Computed values

With DFT-PBEsol, we obtain for V₆RuPd (space group Pm-3) a lowest ω_opt(Γ) (< 0 if imaginary) of 148.7 cm⁻¹, a λep of 0.290 and an electron mean free path λ (300 K) of 4.896 nm.

With HISS, we obtain for CoAgTe4 (space group P2/m) (at 1.5 GPa) a lowest ω_opt(Γ) (< 0 if imaginary) of 65.65 cm⁻¹.

Calculations on Hf₂Mn₃Ga (space group R-3m) (+0.5% (0001) biaxial strain) with DFT-r2SCAN yield a lowest ω_opt(Γ) (< 0 if imaginary) of 108.0 cm⁻¹.

With PET-OMAD-S+D3(BJ) (machine-learned potential), we obtain for ordered LiNbSe₁.₅S₀.₅ (space group P3m1) a lowest ω_opt(Γ) (< 0 if imaginary) of 56.14 cm⁻¹.

Calculations on BaPt₂Zn₂ (space group I4/mmm) (pressure: 1 GPa) with CHGNet 0.3.0 (machine-learned potential) yield a lowest ω_opt(Γ) (< 0 if imaginary) of 29.10 cm⁻¹.

With DFT-PBEsol, we obtain for CaAg₂ (space group Imma) (-1.5% (010) biaxial strain) a lowest ω_opt(Γ) (< 0 if imaginary) of 52.74 cm⁻¹.

Calculations on ordered Mg₀.₆Zn₀.₄S₀.₆Se₀.₄ (space group R3m) with DFT-PBEsol yield a lowest ω_opt(Γ) (< 0 if imaginary) of 32.18 cm⁻¹, a mean high-frequency relative permittivity of 5.271, a mean long-wavelength refractive index of 2.296 and a linear birefringence (e-ray index minus o-ray index) of -0.081.

With DFT-HSE06, we obtain for BaAlAs2O8 (space group P-3m1) (on the lattice of BaAlP2O8) a lowest ω_opt(Γ) (< 0 if imaginary) of -157.6 cm⁻¹.

Calculations on ordered InAs₀.₈Sb₀.₂ (space group R3m) (uniaxially strained by +1.5% along [11-20], zero transverse strain) with DFT-PBEsol yield a lowest ω_opt(Γ) (< 0 if imaginary) of 27.18 cm⁻¹.

Calculations on AlRuPdIn (space group F-43m) with DFT-HSE06 yield a lowest ω_opt(Γ) (< 0 if imaginary) of 160.5 cm⁻¹.

Calculations on Zn₂PdNi (space group P4/mmm) with vdW-DF2 yield a lowest ω_opt(Γ) (< 0 if imaginary) of 94.90 cm⁻¹.

With DFT-PBEsol, we obtain for Y₂SSe₂ (space group Immm) a lowest ω_opt(Γ) (< 0 if imaginary) of 92.40 cm⁻¹, a mean high-frequency relative permittivity of 7.414 and a mean long-wavelength refractive index of 2.723.

Calculations on Ni₂Co₃Pd (space group P-6m2) (-1.5% (11-20) biaxial strain) with EAM (force field) yield a lowest ω_opt(Γ) (< 0 if imaginary) of 57.11 cm⁻¹.

With HISS, we obtain for BaAuIn₃ (space group I4mm) a lowest ω_opt(Γ) (< 0 if imaginary) of 50.13 cm⁻¹.

Calculations on 4H-zinc(II) sulfide (space group P6₃mc) with DFT-r2SCAN yield a lowest ω_opt(Γ) (< 0 if imaginary) of 57.07 cm⁻¹, a mean high-frequency relative permittivity of 5.410, a mean long-wavelength refractive index of 2.326 and a linear birefringence (e-ray index minus o-ray index) of 0.012. Measurements on ZnS (F-43m) find an electronic permittivity of 5.13. Measurements on ZnS (phase not stated) find a refractive index of 2.3 (approximate). Measurements on ZnS (wurtzite, P63mc) find a size of the birefringence of 0.02.

Calculations on diplatinum silicide (space group I4/mmm) with DFT-PBEsol yield a lowest ω_opt(Γ) (< 0 if imaginary) of 137.1 cm⁻¹, a phonon-limited in-plane resistivity ρab at 300 K of 4.736 micro-ohm cm, a c-axis electron-phonon resistivity at 300 K of 3.369 micro-ohm cm, a λep of 0.260 and an electron mean free path λ (300 K) of 35.80 nm. Experimentally, Pt2Si (I4/mmm) has a resistivity of 35.2 μΩ cm (film, 295 K, four-point probe).